| crystal | symmetry | method | result | measured |
|---|---|---|---|---|
| hexagonal delafossite copper scandium oxide | - | HSE06 hybrid DFT | computed energy band gap 3.70 eV | CuScO2 (3-layer polytype, R-3m): optical gap = 3.88 eV (powder, UV-vis absorption spectra) |
| tetragonal rubidium calcium fluoride | - | r2SCAN+rVV10 | computed minimum direct band gap 7.55 eV | RbCaF3 (perovskite, Pm-3m): band gap = 10.8 eV (impurity luminescence excitation spectrum) |
| UAsP | P4/nmm | r2SCAN+rVV10 | E<sub>f</sub> -0.95 eV per atom | - |
| TiVF<sub>6</sub> | R-3 | r2SCAN+U | atomic volume 13.8 A^3/atom | - |
| quadruple perovskite TmCu3Fe4O12 | Im-3 | r2SCAN linear response, mean field | mean-field T_N from linear-response exchange constants 853 K | - |
| CaCdZn | Pnma | r2SCAN meta-GGA | computed energy band gap 0.00 eV | - |
| NaCuNiF<sub>6</sub> | R3 | HSE06 hybrid DFT | magnetic moment 0.00 μ_B/atom | - |
| Fe<sub>3</sub>AlO<sub>6</sub> | R3 | r2SCAN meta-GGA | atomic volume 9.6 A^3/atom | - |